Computed values

Task: estimate the DFT (PBEsol) result for BeCu2GeTe2Se2 (space group C2, No. 5).
Answer: average volume per atom 22 A^3/atom

Q: What does DFT (r2SCAN) give for CuGaC4N4 (space group P-43m, No. 215) (+1.5% uniaxial strain along [111])?
A: The average volume per atom is 20 A^3/atom.

Task: estimate the r2SCAN-L result for rubidium tellurite (space group P321, No. 150) (-0.75% biaxial strain in the (0001) plane).
Answer: average volume per atom 22 A^3/atom
In the lab, unstrained Rb2TeO3 (C2/m) shows a volume of 22.73 Å³/atom (diffraction).

Task: estimate the DFT (LDA) result for ordered Si0.5Ge0.1Sn0.4 (space group I-4m2, No. 119).
Answer: average volume per atom 25 A^3/atom

Task: estimate the SevenNet-l3i5 (machine-learned potential) result for BaCuAlSi2 (space group I-4m2, No. 119) (+0.8% uniaxial strain along [001]).
Answer: average volume per atom 20 A^3/atom

Q: What does WC give for KLaSe2 (space group P-3m1, No. 164)?
A: The average volume per atom is 32 A^3/atom.

Task: estimate the DFT (r2SCAN) result for Ca6Ge2O (space group Fm-3m, No. 225).
Answer: average volume per atom 24 A^3/atom

Task: estimate the hybrid DFT (HSE06) result for chalcopyrite zinc tin antimonide (+0.75% biaxial strain in the (110) plane).
Answer: average volume per atom 32 A^3/atom

Q: What does DFT (r2SCAN) give for SrAg3Ga2 (space group P6/mmm, No. 191)?
A: The average volume per atom is 21 A^3/atom.

Q: What does DFT (PBEsol) give for silicon carbide (space group Imm2, No. 44) (+3% biaxial strain in the (001) plane)?
A: The average volume per atom is 12 A^3/atom.
When unstrained SiC (27-layer polytype, R3m) is measured, the volume is 10.34 Å³/atom (diffraction).

Q: What does r2SCAN+D3(BJ) give for TaNbV3Al (space group R3m)?
A: The average volume per atom is 15 A^3/atom.

Task: estimate the DFT (r2SCAN) result for ordered ZnZr0.5Ti0.5N2 (space group P2/m, No. 10).
Answer: average volume per atom 11 A^3/atom

Q: What does DFT (r2SCAN) give for lanthanum chromite (space group R-3c, No. 167) (remark: not the ground state)?
A: The average volume per atom is 12 A^3/atom.
In experiments on it, the volume is 11.79 Å³/atom (diffraction).

Task: estimate the DFT (PBEsol) result for Rb4ClBr3 (space group Pm-3m) (+2.4% uniaxial strain along [110]).
Answer: average volume per atom 39 A^3/atom

Task: estimate the PET-OMAD-S+D3(BJ) (machine-learned potential) result for ordered CsNa0.25Li0.75Se (space group I-42m, No. 121).
Answer: average volume per atom 27 A^3/atom

Q: What does DFT (LDA) give for GaAlS2Se (space group Cm)?
A: The average volume per atom is 22 A^3/atom.